[G0W0 with the Bethe-Salpeter equation (from r²SCAN)] triclinic Ca3AlTi2Si3O14F (space group P-1): theoretical optical bandgap at the G0W0/BSE level = 4.34 eV, theoretical excitonic binding energy entering the optical bandgap = 1.28 eV
[r2SCAN] rocksalt CrN (space group Fm-3m), hydrogen at an interstitial site (H(i)): binding energy of an extra hydrogen atom to the host lattice = -2.17 eV, partial atomic volume of a single added H atom = 4.2 Å^3, Δμ_tot of the cell upon incorporation of a single H atom = 0.10 μ_B
[HSE06+D3] orthorhombic CuScSnS3 (space group Cmc2_1): theoretical band gap = 1.7 eV
[r2SCAN] Fe4AlSi3 (space group P4/mmm), interstitial Zn: Δμ_tot of the cell upon incorporation of a single Zn atom = 2.82 μ_B
[r²SCAN+rVV10] tausonite (SrTiO3): shear modulus G = 125 GPa, E-modulus = 309 GPa [observed: shear modulus = 116.8 GPa, Young's modulus = 285 GPa]
[r2SCAN] Cu3Al4 (space group Ia-3d): average formation energy E_f for a vacancy set = 0.10 eV
[RPBE] trigonal Te (10-10) surface (space group P3_121): O adsorption energy (RPBE) = 1.829 eV, RPBE-calculated adsorption energy E_ads for OOH = 4.72 eV, ΔE(*O) − ΔE(*OOH) (GGA-RPBE) = -2.89 eV
[r2SCAN] tetragonal MgCuAg2 (100) surface (space group I4/mmm): vacuum work function = 4.0 eV
[r²SCAN0] BaRhHf7O16 (space group R3): largest site-resolved magnetic moment = 2.28 μ_B, magnetisation μ0M = 0.11 T
[r²SCANh] Mg27TeSe26 (space group Fm-3m): volume = 21 Å3/atom
[r2SCAN] rhombohedral PrZrN2 (10-14) surface (space group R-3m): F adsorption energy (r2SCAN) = -2.613 eV
[r2SCAN] monoclinic Cr3Ir7 (11-2) surface (space group C2/m): H adsorption energy (r2SCAN) = -0.778 eV
[r²SCANh] monoclinic Zn16AsSe15 (space group Cm): formation enthalpy = -0.8 eV per atom
[r2SCAN] AgMg2GaSe4 (space group I-42m), (110) surface: semi-local DFT ionization potential (IP) = 6.16 eV, electron affinity χ from a semilocal functional = 4.15 eV
[r2SCAN] tetragonal Zr3Ru4Ga (space group P4/mmm), dilute Ge impurity: solution energy of Ge = -0.88 eV, ΔH_sol(Ge) at saturation = 0.28 eV, volume change per Ge solute atom = -8.3 Å^3
[an optimally tuned hybrid with spin-orbit coupling] orthorhombic Sr3GaP3 (space group Cmce): theoretical band gap = 1.6 eV